crystal & space group & system & functional & remark & result & experiment \\
\hline
Hf$_{3}$Nb$_{2}$Mo$_{3}$N$_{8}$ & Pm & - & rVV10 & - & density of states within about 0.4 eV of the Fermi energy 0.388 states/eV per atom & - \\
Co$_{3}$TeO$_{6}$ & R3 & - & r2SCAN & not the ground state & V/N 10.7 Å^3/atom & Co3TeO6 (C2/c): volume = 11.28 Å³/atom (292 K, diffraction) \\
Ga$_{3}$PAs$_{2}$ & Imm2 & - & PBEsol & - & calculated minimum vertical band gap 0.833 eV & - \\
VSn$_{2}$S$_{6}$ & P$\bar{3}$m1 & +1% biaxial strain in the (0001) plane & PBE+D3(BJ) & - & net magnetic moment μ 0.11 μB per atom & - \\
CdBrI & - & sheet & PBE0@PBE & doubtful & ionisation energy 7.44 eV & - \\
HfTaSi4 & Pmma & - & r2SCAN & - & density of states within about 0.4 eV of the Fermi energy 0.346 states/eV per atom & - \\
YGa3Te4 & I422 & - & r2SCAN+rVV10 & - & density of states within about 0.2 eV of the Fermi energy 0.344 states/eV per atom & - \\
LiSbS2 & R-3m & +2% uniaxial strain along [11-20] & PET-OMat-S+D3(BJ) (machine-learned potential) & - & V/N 19.6 Å^3/atom & - \\
Sr$_{2}$InVO$_{6}$ & Fm$\bar{3}$m & +0.75% shear strain between [110] and [001] & PW91 & doubtful & effective mass of electrons 2.07 m0 & - \\
Cu$_{3}$Sn & P$\bar{6}$m2 & - & LDA & - & ΔE$_{f}$ 0.33 eV per atom & Cu3Sn (phase not stated): formation enthalpy = -8 kcal/mol (298 K) \\
Li$_{2}$Ti$_{2}$CrO$_{7}$ & P2$_{1}$/m & - & r2SCAN & - & maximum site-projected spin moment 1.980 μB & - \\
ordered InP$_{0.5}$As$_{0.5}$ & P3m1 & - & GW (G0W0 from PBE) & - & calculated band gap 0.61 eV & - \\